HfZrCu2 [P4mm, #99] was studied in PBEsol, where its min. optical phonon freq. at Γ (imag. as negative) equals 125.7 cm^-1. Ge7C [Cm, #8] was studied in HSE06, where its ΔH_f equals 0.3 eV/atom. Rh3CuAl2 [P4/mmm, #123] was studied in HSE06, where its average DOS within approximately ±0.4 eV of the Fermi level equals 0.322 states/eV per atom. beta-AgAlO2 was studied in vdW-DF3-opt1, where its calculated band-gap energy equals 0.8 eV. In the lab, AgAlO2 (Pna21) shows an optical gap of 2.95 eV (at an unstated temperature, on a powder). SrCa5O6 [C2/m, #12] ((001) biaxial strain, ε_∥ = -1.5%, ε_⊥ = 0) was studied in GW (G0W0@PBEsol), where its calculated band-gap energy equals 5.6 eV. MgBeGe2P4 [I-4, #82] was studied in PET-OMAD-S (machine-learned potential), where its ΔH_f equals -0.2 eV/atom. Within r2SCAN+D3(BJ), N2S3O2 [C2/c, #15] (pressurized to 4 GPa) is found to have a volume per atom of 14 Å3/atom. Within PBEsol+U, Zn6HfO8 [Fm-3m, #225] is found to have a m_e* of 0.21 m_e. Within PET-OMat-S+D3(BJ) (machine-learned potential), Cs2TaSBr5 [I4mm, #107] is found to have a min. optical phonon freq. at Γ (imag. as negative) of 33.39 cm^-1. Within MS-B86bl, Pd3FeZn2 [P4/mmm, #123] (cell parameters taken from Pd3FeCu2) is found to have an average DOS within approximately ±0.2 eV of the Fermi level of 0.537 states/eV per atom, a spin polarization near E_F of -42.91 % and a max. atomic spin moment m_s of 3.186 Bohr magnetons. Within vdW-DF2, CaIrNiSi2 [I-4m2, #119] is found to have a K_0 of 100 GPa. Within PBEsol, Ru5GeSi4 [P4/mmm, #123] is found to have a second-order elastic constant C44 of 83.79 GPa, a ν (Hill average) of 0.315, a polycrystalline longitudinal sound velocity of 6.803 km s⁻¹, a polycrystalline transverse sound velocity of 3.537 km s⁻¹ and a Debye temperature Θ_D from the average sound velocity of 507.1 K.